Ca3SiO (Imma, orthorhombic), -2.4% [010] uniaxial strain / ωB97X / calculated band gap 3.86 eV; vs expt.: unstrained Ca3SiO (Imma): band gap = 0.87 eV (powder, diffuse reflectance)
LaGaAl3 (Fmm2) / TM / calculated band gap 0.00 eV
Fr2Tl2I3Br (Pm, monoclinic), -2% [001] uniaxial strain / r2SCAN+SOC / calculated band gap 2.94 eV
Al5P4As (I-4m2, tetragonal), at p = 3 GPa / TASK / calculated band gap 2.31 eV
LaPd2Ga (P63/mmc, hexagonal) / HSEsol / calculated band gap 0.00 eV
TiAs (P63/mmc, hexagonal), at p = 5 GPa / HSE06 / calculated band gap 0.00 eV
SO2 (C2/c, monoclinic) / rVV10 (remark: doubtful) / calculated band gap 1.82 eV
CaLaZnTaO6 (Cm) / HSE06 / calculated band gap 5.53 eV
Y2CuAgSn (Amm2, orthorhombic) / HSE06 / calculated band gap 0.00 eV
SrCu3O4 (Cmmm, orthorhombic), -1% [010] uniaxial strain / HSE06 (remark: doubtful) / calculated band gap 2.67 eV
LiBO2 (Cc) / evGW0@r2SCAN / calculated band gap 8.55 eV; vs expt.: LiBO2 (P21/c): optical gap = 7.56 eV (vacuum-UV transmission cutoff)
Pb3ZnSSe3 (Amm2, orthorhombic) / HSE03 / calculated band gap 0.87 eV
TiPtAu (P4/nmm, tetragonal) / HISS / calculated band gap 0.00 eV
FrScTe2 (P63/mmc) / SCAN / calculated band gap 1.20 eV
In5B2AsSb6 (R3m, rhombohedral) / HSE12+SOC / calculated band gap 0.00 eV
TiPdPtGa (F-43m) / PBEsol / calculated band gap 0.00 eV
Ba3SnN (Pm-3m) / HSE06 / calculated band gap 0.00 eV
BiSeCl (Pmmn, orthorhombic) / rVV10 / calculated band gap 0.96 eV
monoclinic Ag2CO3, +0.75% (010) biaxial strain / HSE06 / calculated band gap 2.09 eV; vs expt.: Ag2CO3 (P21/m): optical gap = 2.36 eV (from a Tauc plot for an indirect gap, at an unstated temperature, by diffuse reflectance, on a powder)
Na2In2TeSe3 (C2, monoclinic) / HSE06 / calculated band gap 2.29 eV
NiAs-type MgSe / LAK / calculated band gap 3.28 eV; vs expt.: MgSe (zinc blende, F-43m): band gap = 4.05 eV (300 K)
CaSiN2 (I-42d, tetragonal) / DD-RSH-CAM / calculated band gap 6.13 eV; vs expt.: CaSiN2 (orthorhombic, Pbca): optical gap = 4.16 eV (approximate value, diffuse reflection spectrum)
HfZrCo2As2 (P-4m2, tetragonal), lattice parameters set to HfZrIr2As2 values / HSE06 / calculated band gap 1.48 eV
CsRbMg3SiAs4 (P2), +4.5% shear strain between [010] and [100] / revTPSS / calculated band gap 1.17 eV